First-principles data

Compound	Space group	Case	expt.	Theory	Remark	Result
SrRu2P2	I4/mmm	-	-	PBEsol, Reuss's bound at 300 K	-	bulk modulus in the Reuss approximation at room temperature calculated with the PBEsol functional 75 GPa
SrPtIn	Pnma, #62	-	-	r²SCAN, from the optical spectrum	-	ħω_p (Drude) 3.93 eV
BiInTeSe2	R3m, #160	-	-	r²SCAN+rVV10	-	V/N 29 Å³ per atom
Na2(BF4)(BH4)	C2, #5	-	-	hybrid DFT (HSE06)	-	calculated minimum direct band gap 7.87 eV
CsTh2Te6	Amm2, #38	-	-	r²SCAN+rVV10	-	E_form -1.3 eV atom⁻¹
LaC8	Fmmm, #69	-	-	DFT (r2SCAN)	-	ρ 3.91 g/cc; energy relative to competing phases 40 meV atom⁻¹; energy of cohesion 7.29 eV atom⁻¹; Fermi-level density of states 0.15 per eV per atom
lithium platinate (Li2PtO3)	C2/m, #12	temperature: 300, grain: 20	-	Boltzmann equation in PET-MAD (on a structure that the potential relaxed and DFT didn't)	-	orientationally averaged κph at room temperature from the BTE with MLIP force constants 3.60 W/mK; lattice contribution to the thermal conductivity at room temperature, maximum over all directions (Boltzmann transport, machine-learnt potential) 4.30 W/mK; smallest principal value of the MLIP-based BTE lattice thermal conductivity tensor at room temperature 2.50 W/mK; lattice thermal conductivity anisotropy ratio κ_max/κ_min at room temperature (BTE, machine-learned potential) 1.71; isotopically pure mean κL at room temperature (MLIP, BTE) 3.60 W/mK; mean ratio of phonon linewidth to phonon frequency at room temperature from the Boltzmann equation with MLIP force constants 6.8 %
karrooite (magnesium dititanate)	Cmcm, #63	-	volume = 11.37 Å³/atom (diffraction)	r²SCAN+rVV10	-	V/N 11 Å³ per atom
lithium thiocyanate (LiSCN)	R3m, #160	-	-	hybrid DFT (HSE06)	-	magnetization M 0.0 μB/atom
Hf3GeO8	P1	-	-	DFT (r2SCAN)	-	E_form -3.3 eV atom⁻¹
HfS3	P21/m	temperature: 600, doping: 21	-	a constant relaxation time in r²SCAN with spin-orbit coupling	-	thermopower at 600 K for electron doping of 10²¹ cm⁻³ within the constant scattering time approximation -88 μV K⁻¹; S (p-type, 10²¹ cm⁻³, 600 K, constant τ) 138 μV K⁻¹
Ti4Rh3	R-3, #148	-	-	DFT (r2SCAN)	-	magnetization M 0.0 μB/atom
AsO2	Pnma	-	-	HSE06, of the electrons alone, at long wavelengths	-	n_max − n_min 0.107; refractive index n 1.767
Ba3ReN3	P63/m	-	-	r²SCAN+rVV10	-	current spin polarization P (majority minus minority) 0.0 %; r.m.s. velocity on the Fermi surface 1.79 10⁵ m/s; minimum directional plasma frequency 1.27 eV; ρλ product 51.1 10⁻¹⁶ Ω m²; minimum ρλ over the transport axes 36.6 10⁻¹⁶ Ω m²; worst-axis ρλ product 63.5 10⁻¹⁶ Ω m²
CaMg2AsN	P4/mmm, #123	-	-	DFT (r2SCAN)	-	electronic dielectric constant 10.51; lowest optical phonon frequency -83 1/cm; highest zone-centre vibrational frequency including the LO shift 562 1/cm
BaZnSb8	P4/nmm, #129	-	-	DFT (PBEsol)	-	magnetization M 0.0 μB/atom
Na4WO5	P-1, #2	-	-	hybrid DFT (HSE06)	-	V/N 12 Å³ per atom
LiBr3·2H2O	P2/m, #10	-	-	r²SCAN+rVV10	without LO-TO splitting	highest optical phonon frequency at Γ 3700 1/cm
Zn4SbPI2	I-4, #82	-	-	DFT (r2SCAN)	-	E_form -0.4 eV atom⁻¹
calcium lanthanum sulfide (CaLa2S4)	I-42d, #122	-	CaLa2S4 (I-43d): density = 4.61 g/cm³	r²SCAN+rVV10	-	ρ 4.55 g/cc; energy of cohesion 5.80 eV atom⁻¹
ZnGeCl4	P2_1/c, #14	-	-	DFT (r2SCAN)	-	electronic dielectric constant 3.41
LiSrH2F	P4mm, #99	-	-	DFT (r2SCAN)	-	ρ 3.48 g/cc; energy relative to competing phases 23 meV atom⁻¹; energy of cohesion 3.44 eV atom⁻¹
ytterbium dialuminide (YbAl2)	Fd-3m, #227	-	density = 6.168 g/cm³ (X-ray density)	DFT (r2SCAN)	-	ρ 6.29 g/cc; energy of cohesion 3.56 eV atom⁻¹; Fermi-level density of states 0.817 per eV per atom
CsSnTaS5	P1, #1	-	-	r²SCAN+rVV10	-	min ω_opt(Γ) 36 1/cm; highest zone-centre vibrational frequency including the LO shift 450 1/cm